Simulation summary

HfSnSe<sub>4</sub> (space group P-42c, tetragonal) / HSE / calculated bandgap energy 0.64 eV
MgV2ZrO6 (space group R3), no spin / HSE12 / calculated bandgap energy 1.10 eV
CdMnS<sub>2</sub> (space group P-4m2, tetragonal) / r²SCAN (remark: not the ground state) / electron effective mass 0.23 mₑ
Y2TiNb3Ge4 (space group C222) / r²SCAN (remark: doubtful: the k-mesh, or the interpolation on it, may be too coarse) / DOS near E<sub>F</sub> (about ±0.2 eV) 0.329 states/eV per atom
C9H7P3 (space group P-1), +2% biaxial strain in the (001) plane, other dimensions held / rVV10 (remark: doubtful) / electron effective mass 1.69 mₑ
body-centered cubic Ta / PBEsol+SOC / volume 17.6 Å3/atom; vs measured: volume = 18.06 Å³/atom (diffraction)
C10H8I2N2Pd (space group C2/c) / HISS+SOC (remark: doubtful) / electron effective mass 2.79 mₑ
Bi<sub>2</sub>CaO<sub>6</sub> (space group P-31m, trigonal), +0.5% biaxial strain in the (10-10) plane / HSE / calculated minimum direct energy gap 3.018 eV / harmonic mean of the directional hole effective masses 3.910 mₑ / E(ε) − E(0) 0.193 meV per atom / average in-plane stress (tensile positive) 0.694 GPa